Computed values

At the r2SCAN meta-GGA level, In9HgNi2 [No. 191] shows a cell volume per atom of 23.3 A^3/atom.
At the r2SCAN meta-GGA level, Cu3Au-type Au3Li shows a cell volume per atom of 16.3 A^3/atom. When it is measured, the volume is 15.68 Å³/atom (diffraction).
According to Boltzmann equation in r2SCAN, UCaSr2O6 [No. 14] has a proportion of κL due to wave-like phonon tunnelling at 300 K (Boltzmann equation, r2SCAN) of 12 % and a BTE-calculated mean phonon thermal conductivity κph at 300 K using the r²SCAN functional of 2.98 W/m-K.
According to r2SCAN meta-GGA, AuNaAs2I8 [No. 5] has a mass density of 4.79 g cm⁻³, a formation energy ΔEcp relative to the most competing phases of 37 meV atom⁻¹ and a cohesion energy of 2.06 eV per atom.